With r2SCAN+rVV10, we obtain for Ag2HgIn (Pmmn) an average volume per atom of 19.3 Å³ per atom. Calculations on tetragonal Cu1 Ir5 La8 (I-4, #82) with r²SCAN yield an average volume per atom of 26.3 Å³ per atom. With r2SCAN+rVV10, we obtain for orthorhombic calcium metaplumbate (CaPbO3) (Pnma, #62) an average volume per atom of 13.5 Å³ per atom. With r²SCAN, we obtain for LaRhAl4Si2 (R-3m) an average volume per atom of 19.8 Å³ per atom. With r2SCAN+U, we obtain for hexagonal Cs1 Fe2 O4 (P6_322, #182) an average volume per atom of 18.4 Å³ per atom. Calculations on monoclinic Cu3 Ni1 O6 (P2_1/m, #11) with r2SCAN+U yield an average volume per atom of 10.3 Å³ per atom. Calculations on hexagonal Be1 Si1 Sr1 (P6_3/mmc, #194) with r²SCAN yield an average volume per atom of 21.6 Å³ per atom. With r2SCAN+rVV10, we obtain for rhombohedral Mg1 P5 Pt1 Sc3 (R3m, #160) an average volume per atom of 18.1 Å³ per atom. Calculations on rhombohedral Mo1 O6 V1 Y2 (R3, #146) with r2SCAN+U yield an average volume per atom of 12.4 Å³ per atom. Calculations on monoclinic Cu3 F2 O6 Se2 (C2/m, #12) with r2SCAN+U+rVV10 yield an average volume per atom of 13.1 Å³ per atom. Calculations on LaAlGeS5 (P21/c) with r2SCAN+rVV10 yield an average volume per atom of 23.9 Å³ per atom. Calculations on monoclinic Ga5 Ge2 (P2_1/c, #14) with r²SCAN yield an average volume per atom of 22.9 Å³ per atom. Measurements on MgSiO3 (R-3) find a volume of 8.75 Å³/atom (diffraction). Calculations on akimotoite (MgSiO3) (R-3) with r²SCAN yield an average volume per atom of 8.8 Å³ per atom. With r2SCAN+rVV10, we obtain for monoclinic Hf2 O7 W1 (P2_1, #4) an average volume per atom of 11.8 Å³ per atom. Calculations on GeW2S6 (C2/m) with r2SCAN+rVV10 yield an average volume per atom of 19.0 Å³ per atom. With r2SCAN+rVV10, we obtain for tetragonal Mo1 Ni2 P3 Zn1 (P4/nmm, #129) an average volume per atom of 12.8 Å³ per atom.